Computed values

We ran r²SCAN+rVV10 on UOBr₃ (uranium oxytribromide) (space group P4₂/mnm) and found that its one-dimensional r.m.s. amplitude of vibration of uranium atoms at 298 K is 0.117 Å, its one-dimensional r.m.s. amplitude of vibration of oxygen atoms at 298 K is 0.149 Å and its one-dimensional r.m.s. amplitude of vibration of bromine atoms at 298 K is 0.168 Å.

When BaLaAgTe₂S (space group Cmcm) (at 300 K) is calculated with r²SCAN+rVV10, the frequency ω at which the normalized cumulative κL reaches 50% is 36 1/cm and the frequency ω at which the normalized cumulative κL reaches 90% is 93 1/cm.

When Na4FeO3 (space group Cc) is calculated with r²SCAN+U, the volume is 15 Å³/atom. Experimentally, it has a volume of 14.99 Å³/atom (diffraction).

When MgCoGaO₄ (space group P4₁22) is calculated with r²SCAN+U, the vibrational Helmholtz energy A_vib at 50 K is 81 meV per atom, the vibrational Helmholtz energy A_vib at 100 K is 80 meV per atom, the vibrational Helmholtz energy A_vib at 200 K is 75 meV per atom, the vibrational Helmholtz energy A_vib at 298 K is 65 meV per atom, the vibrational Helmholtz energy A_vib at 600 K is -2 meV per atom and the vibrational Helmholtz energy A_vib at 1000 K is -143 meV per atom.

We ran r²SCAN on perovskite calcium hafnium sulfide and found that its formation energy is -2.0 eV/atom.

We ran r²SCAN on La3AgO6 (space group P2/m) and found that its centre of the most intense infrared absorption band is 258 1/cm, its infrared intensity IIR of the strongest IR-active phonon is 1532 km/mol, its total infrared intensity is 8222 km/mol and its highest polar LO phonon frequency is 636 1/cm.

When BaAu₂SnSe₃S (space group P1) is calculated with r²SCAN (remark: signs depend on the cell's orientation), the second-harmonic generation coefficient d11 is 33.9 pm/V, the second-harmonic generation coefficient d22 is 21.1 pm/V, the second-harmonic generation coefficient d31 is 15.1 pm/V, the second-harmonic generation coefficient d23 is -12.6 pm/V, the second-harmonic generation coefficient d16 is -6.91 pm/V and the second-harmonic generation coefficient d12 is -5.90 pm/V.

When Cu₂HgGeTe₂Se₂ (space group C2) is calculated with r²SCAN with spin–orbit coupling (remark: The undoped crystal's own electrons and holes change the coefficient by 10 μV/K or more up to 10¹⁹ per cm³ at 300 K, up to 10²⁰ at 600 K and up to 10²⁰ at 900 K, and the second set's often at heavier doping and lower temperature too. Those values, of which some even have their sign reversed, hang on the overlap, and on giving electrons and holes the same relaxation time. r2SCAN can close a real gap. HSE06 gives these bands a gap of 0.34 eV), the undoped electrical conductivity over relaxation time at 300 K is 1.6 ×10¹⁸ per Ω m s, the undoped electrical conductivity over relaxation time at 600 K is 3.9 ×10¹⁸ per Ω m s and the undoped electrical conductivity over relaxation time at 900 K is 7.2 ×10¹⁸ per Ω m s.

When 1T-zirconium disulfide (at 300 K) is calculated with r²SCAN+rVV10, the cubic anharmonicity of the forces at classical thermal amplitudes as a percentage of the harmonic term is 17, the 4ph percentage of the scattering rate of heat-carrying modes is 7 and the percentage of lattice thermal conductivity from wave-like tunnelling is 1.

We ran r²SCAN on Nb₂Pd₃Se₈ (space group Pbam) and found that its one-dimensional r.m.s. amplitude of vibration of palladium atoms at 298 K is 0.096 Å, its one-dimensional r.m.s. amplitude of vibration of niobium atoms at 298 K is 0.086 Å and its one-dimensional r.m.s. amplitude of vibration of selenium atoms at 298 K is 0.097 Å.

When CoPd2 (space group Immm) is calculated with r²SCAN (remark: without LO-TO splitting), the maximum zone-center phonon frequency (no LO-TO splitting) is 219 1/cm.

When MgZr2O5 (space group Cmcm) is calculated with r²SCAN, the magnesium phonon band centre is 296 1/cm, the zirconium phonon band centre is 238 1/cm and the oxygen phonon band centre is 431 1/cm.

We ran HSE06 with spin–orbit coupling on BaCa₂BiAs (space group P4mm) and found that its number density of carriers of each sign without doping at 900 K is 9.6e+15 cm⁻³.

When Li₂BaSiSe₄ (space group I4̄2m) (at 600 K) is calculated with r²SCAN+rVV10, the cubic anharmonicity of the forces at classical thermal amplitudes as a percentage of the harmonic term is 25, the 4ph percentage of the scattering rate of heat-carrying modes is 14 and the percentage of lattice thermal conductivity from wave-like tunnelling is 9.

When Y₂O₂(SeO₄) (space group I4₁/acd) is calculated with HSE, the electronic contribution to the dielectric constant is 3.55, the refractive index n is 1.88, the birefringence Δn is 0.003, the sub-bandgap reflectance is 0.094 and the electronic polarizability αe is 12.5 Å³ per formula unit.

We ran r²SCAN+U on MnTi₂O₅ (space group Cmcm) and found that its phonon cutoff frequency is 831 1/cm, its maximum ωLO(Γ) is 831 1/cm, its average phonon frequency ⟨ω⟩ is 370 1/cm, its first-moment Debye temperature is 709 K, its widest phononic band gap is 0 1/cm and its phonon zero-point energy EZP is 68.7 meV per atom.

We ran r²SCAN+U and HSE06 on Mg₁₄NiAlO₁₆ (space group Pmmm) and found that its total (electronic + ionic) dielectric constant is 20.

When holes in Hf₃SiO₈ (space group I4̄2m) is calculated with HSE06 with spin–orbit coupling, the thermopower at 300 K for a doping level of 1e+18 cm⁻³ is 705 uV/K, the thermopower at 300 K for a doping level of 1e+19 cm⁻³ is 507 uV/K, the thermopower at 300 K for a doping level of 1e+20 cm⁻³ is 315 uV/K and the thermopower at 300 K for a doping level of 1e+21 cm⁻³ is 160 uV/K.

When ordered InAs₀.₇₅P₀.₂₅ (space group P4̄3m) (at 300 K) is calculated with r²SCAN+rVV10, the median heat-carrier MFP is 720 nm, the median group velocity of heat-carrying phonons is 2.2 km s⁻¹ and the thermal-conductivity-weighted median phonon lifetime is 340 ps.

We ran r²SCAN with spin–orbit coupling on electrons in SrLaAsTe (space group R3m) (remark: The undoped crystal's own electrons and holes change the coefficient by 10 μV/K or more up to 10¹⁸ per cm³ at 900 K, and the second set's often at heavier doping and lower temperature too. Those values hang on the gap, and on giving electrons and holes the same relaxation time. r2SCAN usually makes a gap too narrow. HSE06 gives these bands a gap of 1.12 eV) and found that its thermopower at 600 K for a doping level of 1e+18 cm⁻³ is -588 uV/K, its thermopower at 600 K for a doping level of 1e+19 cm⁻³ is -390 uV/K, its thermopower at 600 K for a doping level of 1e+20 cm⁻³ is -201 uV/K and its thermopower at 600 K for a doping level of 1e+21 cm⁻³ is -63 uV/K.

We ran r²SCAN on AgCrTiS₄ (space group I2₁2₁2₁) and found that its silver phonon band centre is 95 1/cm, its chromium phonon band centre is 214 1/cm, its titanium phonon band centre is 176 1/cm and its sulfur phonon band centre is 257 1/cm.

When Sr₂YbNbO₆ (space group P2₁/c) (at 600 K) is calculated with r²SCAN, the frequency ω at which the normalized cumulative κL reaches 50% is 58 1/cm and the frequency ω at which the normalized cumulative κL reaches 90% is 166 1/cm.

We ran r²SCAN on MgCuP (space group Pnma) and found that its rms displacement of P along the a axis at 298 K is 0.077 Å, its rms displacement of P along the b axis at 298 K is 0.077 Å and its √⟨u_c²⟩ of P at 298 K is 0.078 Å.

We ran r²SCAN+U on Gd₂V₂O₇ (space group P1̄) (remark: has imaginary modes) and found that its most negative phonon frequency is -38 1/cm, its phonon cutoff frequency is 916 1/cm and its maximum ωLO(Γ) is 914 1/cm.